Calculated properties

crystal & symmetry & theory & result & experiment \\
\hline
CaSO4 & Pmn21 & r²SCAN & pressure coefficient of the band gap dE_g/dP 85.1 meV/GPa; calculated slope of E$_{g}$ versus the natural logarithm of volume -5.04 eV; calculated direct band gap deformation potential ∂E$_{g}$,dir/∂ln V -7.03 eV; hydrostatic bulk modulus 59.3 GPa & CaSO4 (Cmcm): bulk modulus = 54.9 GPa (295 K, Voigt-Reuss-Hill average of measured elastic constants) \\
Fe1 Ni14 Ru1 & #38 & r²SCAN & plasma frequency ω$_{p}$ 4.17 eV; √⟨v_F²⟩ 2.69 ×10⁵ m/s; ρ$_{0}$ × λ 9.90 ×10⁻¹⁶ Ω m²; minimum plasma frequency 3.72 eV; highest plasma frequency ω$_{p}$ in any direction 4.40 eV; ρ × λ (best axis) 8.52 ×10⁻¹⁶ Ω m² & - \\
C3H14F5N & P-1 & r2SCAN+rVV10 & fluorine 2p occupation number per atom 5.6; occupied F 2p band centre relative to the VBM -1.34 eV & - \\
SrGa2Sn4 & Cmmm & r²SCAN & average partial charge on strontium by Bader partitioning 1.37 e; average partial charge on gallium by Bader partitioning -0.59 e; average partial charge on tin by Bader partitioning -0.05 e & - \\
Ag7 Au5 & #12 & r²SCAN & Im ε$_{inter}$ at ħω = 0.5 eV 98; Im ε$_{inter}$ at ħω = 0.75 eV 35; Im ε$_{inter}$ at ħω = 1 eV 13; Im ε$_{inter}$ at ħω = 1.25 eV 6.3; Im ε$_{inter}$ at ħω = 1.5 eV 3.6; Im ε$_{inter}$ at ħω = 2 eV 1.7 & - \\
Ag1 Cu1 La1 Si2 & #119 & r²SCAN & average QTAIM atomic volume of La 21.2 Å³; average QTAIM atomic volume of Cu 14.9 Å³; average QTAIM atomic volume of Ag 19.0 Å³; average QTAIM atomic volume of Si 18.6 Å³ & - \\
Ba2 S3 Tl2 & #12 & r2SCAN+rVV10 & effective electron mass in the b direction 0.42 m₀; electron mass 8° off the a-axis 0.97 m₀; electron effective mass along a direction 8° from the reciprocal axis c* 1.4 m₀ & - \\
La6Mg5Zn & Cmmm & r²SCAN & E$_{form}$ -0.1 eV atom⁻¹ & - \\
Cr(C$_{3}$H$_{6}$O)$_{2}$(SCN)$_{2}$ & #2 & r2SCAN+rVV10 & MFA critical temperature T$_{c}$ 172 K; θ$_{CW}$ -174 K & - \\
Ba1 Cu1 O8 Se2 & #2 & r²SCAN & E$_{form}$ -1.2 eV atom⁻¹ & - \\
Zn(H2PO4)2·2H2O & P21/c & GW (G0W0@r2SCAN) & calculated minimum direct band gap 8.72 eV; quasiparticle residue at the top of the valence band 0.82; quasiparticle weight at the conduction band minimum 0.87; calculated band-gap energy (incl. SOC) 8.65 eV; calculated smallest same-k valence-to-conduction gap with SOC 8.72 eV & - \\
As2 Ba1 In2 & #11 & r2SCAN+rVV10 & C44 17.7 GPa; C55 19.5 GPa; C66 45.5 GPa; C15 -6.2 GPa; C25 -1.9 GPa; C35 -13.0 GPa & - \\
Ca3 Cu2 Zn4 & #12 & r²SCAN & average QTAIM atomic volume of Ca 14.7 Å³; average QTAIM atomic volume of Cu 22.1 Å³; average QTAIM atomic volume of Zn 24.2 Å³ & - \\
Ca4Rh7Sb6 & Im-3m & r²SCAN & shear modulus G 64.7 GPa; E 162 GPa; Poisson ratio (ν) 0.25; calculated density 8.00 g/cm³; hydrostatic bulk modulus 108 GPa; elastic anisotropy (universal index) 0.06 & - \\
P11 Tl3 & #8 & r2SCAN+rVV10 shifted to the HSE06 gap & long-wavelength refractive index 3.64; high-frequency relative permittivity 13.2; real refractive index (589 nm) 3.91; zero-frequency electronic birefringence Δn(0) 0.025; Δn(589 nm) 0.696; direct absorption onset at α = 1 μm⁻¹ 1.20 eV & - \\
Bi2 In1 O6 Sc1 & #146 & r²SCAN & m*$_{DOS}$ (electrons) 1.5 m₀; effective density of states at the conduction band edge at 300 K 4.8e+19 cm^-3; energy separation between the two lowest conduction bands 0.94 eV; m$_{h}$* 3.4 m₀; m*$_{DOS}$,h 5.0 m₀; effective DOS N$_{v}$ (T = 300 K) 2.8e+20 cm^-3 & - \\
BaCu$_{2}$Ge$_{3}$O$_{9}$·H$_{2}$O & #63 & r2SCAN+U & ΔE$_{hull}$ 0.0 meV atom⁻¹; calculated density 5.11 g/cm³ & - \\
Mn1 Zn13 & #12 & r²SCAN & maximum spin moment within an atomic sphere 4.06 μB & - \\
Pd1 Se7 Ta2 & #12 & HSE06 & calculated band-gap energy (incl. SOC) 0.00 eV & - \\
Cu5AgP & P4/mmm & r²SCAN & volume 13 Å³/atom & - \\
Ag3HBr4 & P21 & r2SCAN+rVV10 & H–Br nearest-neighbor distance 1.49 Å; Ag–Br nearest-neighbor distance 2.60 Å & - \\
Cs1 O7 P2 V1 & #14 & r2SCAN+U & volume 14 Å³/atom & volume = 14.11 Å³/atom (diffraction) \\
I4 In1 K2 Tl1 & #10 & r2SCAN+rVV10 & average partial charge on potassium by Bader partitioning 0.82 e; average partial charge on thallium by Bader partitioning 0.60 e; average partial charge on indium by Bader partitioning 0.64 e; average partial charge on iodine by Bader partitioning -0.72 e & - \\
Ba2 F1 N1 & #164 & HSE06 & calculated band-gap energy 2.5 eV & - \\